Computed values

Formula & Space group & Case & Functional & Remark & Volume per atom [Å3/atom] & measured \\
\hline
Os3O6Br5Cl & Fmm2 & +1% uniaxial strain along [100] & r2SCAN+D3(BJ) & - & 20 & - \\
C26H8I2F14N2O4 & P-1 & - & rVV10 & - & 12 & - \\
MnPdSeS3 & Cm & +0.8% uniaxial strain along [010] & r2SCAN+rVV10 & - & 19 & - \\
LuF3 & Pm-3m & -1.2% [001] uniaxial strain & r2SCAN+D4 & - & 19 & - \\
Rh3TiCa2 & R-3m & - & PET-MAD-S 1.6 (machine-learned potential) & - & 18 & - \\
MoFe4Au & F-43m & - & EAM (force field) & - & 13 & - \\
Ta2YLaO8 & C2 & +2% (001) biaxial strain & PBEsol & - & 13 & - \\
Ga2In & I4/mmm & +3% [100] uniaxial strain & HSEsol & doubtful: differences from other cells or methods may come from unequal k-meshes, smearings or other settings & 20 & - \\
Al3Pd2RhY2La & Amm2 & - & r2SCAN & - & 20 & - \\
CrRuTe & Cmcm & at 4 GPa & optB86b-vdW & - & 18 & - \\
C2H7ClN4O4Te & P-1 & - & rVV10 & - & 12 & - \\
BC8 Si & - & -3% [110] uniaxial strain & HSE06 & - & 18 & unstrained Si (Ia-3): volume = 18.26 Å³/atom (diffraction) \\